Q: What does r2SCAN give for CsGeI2Br [Pmmm] (-1% biaxial strain in the (001) plane)?
A: The directionally averaged hole effective mass (harmonic mean) is 0.300 m0, the energy relative to the unstrained structure is 1.162 meV atom⁻¹ and the mean in-plane stress (negative in compression) is -0.457 GPa.

Q: What does r2SCAN give for face-centered cubic palladium ((001) plane strained biaxially by -2%)?
A: The volume per atom is 14.8 Å³ per atom.
In experiments on unstrained Pd (Fm-3m), the volume is 14.75 Å³/atom (diffraction).

Task: estimate the r2SCAN result for Ti2MoN3 [Immm] (at 12 GPa).
Answer: computed VBM–CBM gap 0.00 eV

Task: estimate the PBEsol result for InSc3Al2N6 [Cm, monoclinic] (using the InGa3Al2N6 cell parameters) (remark: doubtful).
Answer: directionally averaged hole effective mass (harmonic mean) 1.772 m0

Q: What does PBEsol give for ferroselite (iron diselenide) (+2.4% strain applied along the [010] axis) (remark: doubtful)?
A: The volume per atom is 16.3 Å³ per atom.
Measurements on unstrained FeSe2 (Pnnm) find a volume of 16.52 Å³/atom (198 K, diffraction).

Task: estimate the HSE06@PBE result for BaCa3O4 [C2/m] (-0.75% biaxial strain in the (010) plane).
Answer: computed VBM–CBM gap 4.71 eV

Q: What does PBE give for YIn2GaO6 [P-6m2, hexagonal]?
A: The formation enthalpy is -1.99 eV/atom.

Q: What does LDA give for 4H-carborundum (relaxed from P63mc polymorph 1) (remark: doubtful: it includes the strain energy of another functional's geometry)?
A: The relative energy vs. the P-6m2 polymorph is -2105 meV atom⁻¹.

Q: What does PBE give for C54 titanium disilicide [Fddd, orthorhombic]?
A: The volume per atom is 14.2 Å³ per atom.
Experiment gives TiSi2 (Fddd) a volume of 14.14 Å³/atom (diffraction).

Task: estimate the PBEsol result for BaSrHfZrO6 [P4/nmm].
Answer: computed VBM–CBM gap 3.36 eV

Task: estimate the PBE0 result for BiInSe2Te [R3m].
Answer: computed Eg (direct) 1.413 eV

Q: What does r2SCAN give for HfZr3O8 [C222] (+2.25% biaxial strain in the (001) plane, other dimensions held)?
A: The computed VBM–CBM gap is 4.42 eV.